Computed values

[DFT-LDA] CoAl2 (#164), ferromagnetic (10-10) planes stacked antiferromagnetically: magnetic moment per atom = 0.00 μB per atom
[GGA-PBEsol] Co4Pt3Pd (#47), under 12 GPa pressure: magnetic moment per atom = 1.06 μB per atom
[GGA-PBE] CrVO4 (chromium vanadate) (#65): magnetic moment per atom = 0.50 μB per atom
[vdW-DF-cx] VReS4 (#164), under 0.5 GPa pressure: magnetic moment per atom = 0.07 μB per atom
[GGA-PBEsol] MgNiO2 (R-3m): magnetic moment per atom = 0.00 μB per atom
[GGA-PBEsol] Co2Cu2Al (#44), [100] axis strained uniaxially by -1%: magnetic moment per atom = 0.54 μB per atom
[GGA-PBEsol] high-temperature hexagonal cesium copper trichloride, lattice parameters set to CsCuBr3 values (remark: doubtful): magnetic moment per atom = 0.20 μB per atom
[GGA-PBEsol] Ba2FeNbO6 (barium iron niobate) (#123), Amm2 starting geometry: magnetic moment per atom = 0.38 μB per atom
[PBE+U] Cs2MnCo2O4 (#9): magnetic moment per atom = 0.00 μB per atom
[GGA-PBEsol] CrCo2Al (Fm-3m), +1.5% biaxial strain in the (111) plane: magnetic moment per atom = 0.75 μB per atom [experiment: unstrained CrCo2Al (Fm-3m): saturation moment per atom = 0.325 μB (approximate value, sample possibly site-disordered)]
[GGA-PBE] RbKRhF6 (#216), [001] axis strained uniaxially by -0.75%: magnetic moment per atom = 0.11 μB per atom
[r²SCAN] EuSrAsI (#160), under +4.5% shear between [1-100] and [0001]: magnetic moment per atom = 1.75 μB per atom
[PBE+U] NaCr2NbO6 (#146): magnetic moment per atom = 0.60 μB per atom
[GGA-PBE] VTe2, sheet: magnetic moment per atom = 0.29 μB per atom
[r²SCAN] CaIrO3 (calcium iridate) (#63), under 12 GPa pressure (remark: doubtful): magnetic moment per atom = 0.20 μB per atom [experiment: CaIrO3 (Cmcm) at ambient pressure: saturation moment per atom = 0.008 μB (polycrystal, 5 K, SQUID magnetometry)]
[GGA-PBE] ScZr2V (#25): magnetic moment per atom = 0.26 μB per atom
[GGA-PBEsol] CrTiHfN3 (#156), -1% equibiaxial strain in (0001): magnetic moment per atom = 0.36 μB per atom
[r²SCAN] CrOCl (chromium(III) oxychloride), nanosheet: magnetic moment per atom = 1.00 μB per atom
[GGA-PBEsol] MnCoNi2 (Pmmm), -3.6% uniaxial strain along [100], other dimensions held: magnetic moment per atom = 0.00 μB per atom
[PBE+U] K2NaNi2O4 (#15): magnetic moment per atom = 0.33 μB per atom
[PBE+U] MnBi2F12 (#122): magnetic moment per atom = 0.33 μB per atom
[GGA-PBEsol] Ru3CoNi4 (P2/m), +2.25% shear strain between [001] and [010]: magnetic moment per atom = 0.34 μB per atom
[revPBE] Ni4HCl (#10): magnetic moment per atom = 0.39 μB per atom
[GGA-PBE] CoAl (cobalt aluminide) (#194), FM: magnetic moment per atom = 0.30 μB per atom
[GGA-PBE] WNbCo6 (#187): magnetic moment per atom = 0.22 μB per atom
[GGA-PBE] Fe2PtNi5 (#123): magnetic moment per atom = 1.19 μB per atom
[LAK] NdRuO3 (#221): magnetic moment per atom = 1.02 μB per atom
[GGA-PBE] IrNi3 (#166): magnetic moment per atom = 0.57 μB per atom
[GGA-PBE] NbTi3O8 (#21), -0.5% equibiaxial strain in (001): magnetic moment per atom = 0.03 μB per atom
[GGA-PBEsol] WCo2Al (#225), ferromagnetic (110) planes stacked antiferromagnetically: magnetic moment per atom = 0.00 μB per atom
[GGA-PBEsol] L12 trinickel silicide, lattice parameters set to Ni3Ge values: magnetic moment per atom = 0.00 μB per atom
[r²SCAN] HfZr2CrN4 (#12), lattice parameters set to HfZr2TiN4 values: magnetic moment per atom = 0.29 μB per atom